First-principles data

- rock-salt NbN: BEEF-vdW elastic stiffness constant C33 655 GPa, elastic stiffness constant C44 68.9 GPa, elastic stiffness constant C66 68.9 GPa [measured: C44 = 117 GPa (295 K, neutron scattering)]
- body-centered tetragonal In: r²SCAN+rVV10 (remark: in the listed cell's axes, as a mean over any domains of the calculated Fm-3m structure; from a calculation that gave no moduli) elastic stiffness constant C11 52.0 GPa, elastic stiffness constant C12 39.9 GPa, elastic stiffness constant C13 47.0 GPa, elastic stiffness constant C33 44.9 GPa, elastic stiffness constant C44 6.1 GPa, elastic stiffness constant C66 -1.05 GPa [measured: C11 = 44.5 GPa (single crystal, 293 K), C12 = 39.5 GPa (single crystal, 293 K), C13 = 40.5 GPa (single crystal, 293 K), C33 = 45.15 GPa (tetragonal, single crystal, 300 K, adiabatic), C44 = 6.52 GPa (tetragonal, single crystal), C66 = 12.1 GPa (body-centered tetragonal, single crystal, 298 K, adiabatic)]
- trippkeite CuAs2O4: PBE (remark: in its own antiferromagnetic order) magnetic moment per atom 0.00 μ_B/atom [measured: net moment = 0.15 μB/atom (at 1.85 K, by SQUID magnetometry, on randomly oriented crystals)]
- L21 Ru2VGe: r2SCAN V spin moment 1.04 μB
- SmPd2Al3 (No. 191): RPBE ΔHf -0.84 eV per atom
- antifluorite K2O: vdW-DF-cx calculated minimum vertical gap between the valence and conduction bands 2.47 eV
- NaSb (P21/c): r²SCAN+rVV10 ΔHf -0.44 eV per atom [measured: formation enthalpy = -66.2 kJ/mol (at 298 K)]
- ErAu2 (No. 139): BLYP ΔHf -0.97 eV per atom
- 2H-WSe2 (No. 194), on the r2SCAN+rVV10 structure: G0W0 and the Wannier-Mott model, for the lowest exciton, which may be dark or indirect (remark: estimated for the indirect exciton, with the direct one at 1.89 eV, and with the binding by the Wannier–Mott model) calculated optical bandgap 1.43 eV [measured: band gap = 1.16 eV (single crystal, indirect, photocurrent spectroscopy)]
- antifluorite Be2B (Fm-3m): r²SCAN+rVV10 isotropic modulus of rigidity 120 GPa, orientation-averaged Young's modulus 283 GPa, Poisson's ratio (polycrystalline average) 0.182, elastic stiffness constant C11 271 GPa, elastic stiffness constant C12 87.1 GPa, elastic stiffness constant C13 87.1 GPa [measured: shear modulus = 123 GPa (ceramic, ultrasonic velocity)]
- cubic PbF2: r²SCANh highest zone-centre mode frequency (LO/TO splitting included) 332 cm⁻¹, ωLO(Γ) 332 cm⁻¹ [measured: zone-centre LO phonon = 337 cm⁻¹ (β)]
- Li2GeO3 (No. 36): r2SCAN (remark: of the electrons alone, at long wavelengths) refractive index anisotropy (Δn) 0.0353